Formula	Space group	experiment	Functional	Volume [Å³ per atom]
cubic antiperovskite Li$_3$OCl	-	-	r2SCAN meta-GGA	11
Co$_{15}$Ni$_8$B$_6$	No. 225	-	r2SCAN meta-GGA	10
ZnSiF$_6$	No. 148	-	HSE06+D3	11
Rh$_6$SiAsP	No. 156	-	r2SCAN meta-GGA	15
SrPtP	No. 109	-	r2SCAN meta-GGA	21
wurtsalt ZnZrN$_2$	No. 156	-	HSE06+D3	12
PbTiO$_4$	No. 14	-	r2SCAN meta-GGA	12
Ru$_2$CuAl$_3$	No. 123	-	DFT-LDA	13
Ba2PtAg	P-3m1	-	r2SCAN meta-GGA	37
TlOCl	No. 137	-	r²SCAN+rVV10	21
BaLu$_2$In$_3$	No. 139	-	DFT (PBE)	34
GaP	-	volume = 20.24 Å³/atom (diffraction)	optB86b-vdW	21